Calculated properties

O<sub>3</sub>RbV in P4mm; r²SCAN; computed E<sub>g</sub>: 0.12 eV; vs observed: O3RbV (Pbcm): band gap 3.1 eV (powder, 295 K, diffuse reflectance)
B<sub>2</sub>O<sub>6</sub>Tl<sub>2</sub>Zr in R-3m; HSE06; computed E<sub>g</sub>: 4.78 eV
W6Ni6C in Fd-3m; r²SCAN; computed E<sub>g</sub>: 0.00 eV
CaF<sub>6</sub>Po in Pmn2<sub>1</sub>; HSE06; computed E<sub>g</sub>: 6.31 eV